We ran SevenNet-l3i5 (machine-learned potential) on Nb$_2$PbCaO$_6$ (Amm2, no. 38) (-1.5% uniaxial strain along [100]) and found that its volume is 13.5 Å³/atom.
We ran DFT (PBEsol) on NiTi$_2$ (Fd$\bar{3}$m, no. 227) and found that its volume is 14.4 Å³/atom. Experimentally, it has a volume of 15.11 Å³/atom (diffraction).
We ran PET-OMAD-S+D3(BJ) (machine-learned potential) on 3R-WS2 (R3m) (-1.2% biaxial strain in the (0001) plane) and found that its volume is 16.2 Å³/atom. Experimentally, unstrained WS2 (R3m) has a volume of 17.74 Å³/atom (diffraction).
When ZnMg$_3$O$_4$ (Pm$\bar{3}$m, no. 221) (-0.5% uniaxial strain along [110]) is calculated with DFT (PBE), the volume is 9.7 Å³/atom.